First-principles data

compound, symmetry, observed, theory, remark, result
ScHBrCl, P-6m2, -, r2SCAN+rVV10 shifted to the HSE06 gap, -, n(0) 2.19; electronic dielectric constant 4.78; index of refraction at 589 nm 2.28; long-wavelength birefringence 0.138; birefringence at a wavelength of 589 nm 0.176; Abbe coefficient 18
In2YLaSe4, P2/m, -, DFT-HSE06, -, calculated band-gap energy 1.12 eV
MgAu5Ga, P4/mmm, -, DFT-r2SCAN, -, imaginary part of the interband dielectric function at 3 eV 7.2; imaginary part of the interband dielectric function at 5 eV 4.0
RuFeMn2, F-43m, -, DFT-r2SCAN, -, electronic DOS at the Fermi energy 0.86 per eV per atom
C36 Cr2Ti, -, volume 14.05 Å³/atom (diffraction), DFT-r2SCAN, -, atomic volume 13.2 Å³ per atom
Mo3PtCuN, P213, -, DFT-r2SCAN, -, electronic DOS at the Fermi energy 0.31 per eV per atom
CrWP, Pnma, -, DFT-r2SCAN, -, single-crystal elastic constant C11 342 GPa; single-crystal elastic constant C12 254 GPa; single-crystal elastic constant C13 128 GPa; single-crystal elastic constant C22 349 GPa; single-crystal elastic constant C23 181 GPa; single-crystal elastic constant C33 417 GPa
Rb3Al2P3O12, Cmc21, -, DFT-r2SCAN, -, single-crystal elastic constant C11 112 GPa; single-crystal elastic constant C12 20.9 GPa; single-crystal elastic constant C13 22.1 GPa; single-crystal elastic constant C22 33.1 GPa; single-crystal elastic constant C23 24.8 GPa; single-crystal elastic constant C33 83.2 GPa
MnSnP2O8, P21/m, -, r2SCAN+U, -, highest spin moment in any atom-centred sphere 4.17 Bohr magnetons
OsPbTl2O6, R-3, -, DFT-r2SCAN, -, average Tl Bader charge 0.91 e; average Pb Bader charge 1.47 e; average Os Bader charge 2.85 e; average O Bader charge -1.02 e
AuBi, Fm-3m, -, r2SCAN+rVV10, -, bare intraband plasma frequency ħω_p 9.68 eV; lowest volume plasmon energy Ep 9.36 eV; Q_LSP (−ε′/ε″) at 633 nm 0.89; solar absorptance of an opaque sample 17 %; visible light transmission (VLT) through a 10 nm film 14 %; average interband ε₂ between 800 and 2500 nm 22
MgFeAs2O7, P21/c, -, r2SCAN+U, -, mean atoms-in-molecules (AIM) basin volume for Mg 4.9 Å³; mean atoms-in-molecules (AIM) basin volume for Fe 10.9 Å³; mean atoms-in-molecules (AIM) basin volume for As 7.4 Å³; mean atoms-in-molecules (AIM) basin volume for O 14.9 Å³
PdZr2H2, I4/mmm, -, DFT-r2SCAN, "metallic, and in good metals electrons carry most of the heat", carrier thermal conductivity LσT at 300 K calculated with PBEsol 22 W/m·K; B/G 4.79; longitudinal sound velocity 4.88 km s⁻¹; transverse acoustic velocity 1.97 km s⁻¹; average sound velocity 2.23 km s⁻¹; Debye temperature TD 284 K; amorphous limit of the lattice thermal conductivity 0.89 W/m·K
PuMnAc2S6, R-3, -, DFT-r2SCAN, -, saturation magnetic polarisation Js 0.42 T
NbPbRbS4, P21/m, -, DFT-HSE06, -, calculated Eg (direct) 3.11 eV; bandgap calculated with spin–orbit coupling (SOC) 2.76 eV; calculated lowest direct energy gap with spin–orbit effects 2.91 eV
Sn2Ni3Ca, P63/mmc, -, DFT-r2SCAN, -, intraband plasma frequency 4.62 eV; Fermi velocity vF (rms) 5.59 ×10⁵ m/s; interconnect figure of merit ρλ 13.9 ×10⁻¹⁶ Ω m²; lowest plasma frequency ωp 1.93 eV; largest principal value of ωp 5.49 eV; ρλ along the most favorable axis 10.3 ×10⁻¹⁶ Ω m²